1. Bi3B5O12 (Pnma, #62), NSP calculation: HSE06+D3 calculated smallest valence-to-conduction band separation at the same k-point 5.00 eV, mass per unit volume 6.28 g/cc
2. gallium orthoarsenate (GaAsO4) (Imma, #74): HSE06 calculated smallest valence-to-conduction band separation at the same k-point 3.70 eV
3. Li2BeGeS4 (I-4): HSE06 calculated smallest valence-to-conduction band separation at the same k-point 4.21 eV
4. cubic distrontium silicide (Fm-3m, #225): HSE06 calculated smallest valence-to-conduction band separation at the same k-point 0.77 eV, calculated E_gap with SO coupling 0.74 eV, mass per unit volume 3.04 g/cc, energy above the convex hull of competing phases 7 meV per atom
5. Al3NbO4(PO4)2 (C2221, #20): r2SCAN calculated smallest valence-to-conduction band separation at the same k-point 5.58 eV
6. strontium metagermanate (SrGeO3) (Pm-3m, #221): r2SCAN calculated smallest valence-to-conduction band separation at the same k-point 1.71 eV [expt.: smallest direct gap = 3.5 eV (cubic perovskite)]
7. Mg5Bi2Te2 (I-42d, #122): HSE06 calculated smallest valence-to-conduction band separation at the same k-point 1.59 eV, calculated E_gap with SO coupling 1.14 eV
8. Nd3Sc2Ga3O12 garnet: HSE06 (remark: 4f levels left out) calculated smallest valence-to-conduction band separation at the same k-point 5.05 eV, calculated E_gap with SO coupling 5.02 eV